Calculated properties

TmCuAs₂ [P4/nmm] was studied in r2SCAN+D4 (remark: not the ground state), where its N(E) within ~0.2 eV of E_F equals 1.019 states/eV per atom, its spin polarization around the Fermi energy equals -64.81 % and its maximum local spin moment equals 1.633 Bohr magnetons. wurtzite LiBr [P63mc] was studied in PBE, where its V/N equals 25.6 Å³/atom. In experiments on LiBr (Fm-3m), the volume is 20.81 Å³/atom (diffraction). MnFeP2 [Pmn21] was studied in PBEsol, where its N(E) within ~0.2 eV of E_F equals 0.629 states/eV per atom, its spin polarization around the Fermi energy equals -50.26 % and its maximum local spin moment equals 0.741 Bohr magnetons. CoPd3Si4 [Pm] (+1.2% biaxial strain in the (001) plane) was studied in PBEsol, where its electronic density of states at the Fermi level N(E_F) equals 0.268 states/eV per atom, its strain energy per atom equals 3.089 meV atom⁻¹ and its mean in-plane stress (negative in compression) equals 3.041 GPa. Within r2SCAN+D3(BJ)-ATM, Cs₂SnF₆ [Fm3̄m] is found to have a softest optical mode frequency at q = 0 (negative if unstable) of 62.28 cm^-1, a mean electronic dielectric constant ε_∞ of 2.060, a direction-averaged n(0) of 1.435 and a birefringence (n_e − n_o) of 0.000. CsAlSiO₄ [P1] was studied in SevenNet-l3i5 (machine-learned potential), where its aggregate shear-wave velocity V_S equals 2.858 km s⁻¹ and its Debye temperature derived from elastic moduli equals 367.7 K. MgZn3O4 [Amm2] (-1.2% biaxial strain in the (010) plane) was studied in PBE+D3(BJ), where its V/N equals 12.5 Å³/atom. Ta₆WB₇ [C2/m] was studied in LDA, where its formation energy equals -0.68 eV per atom.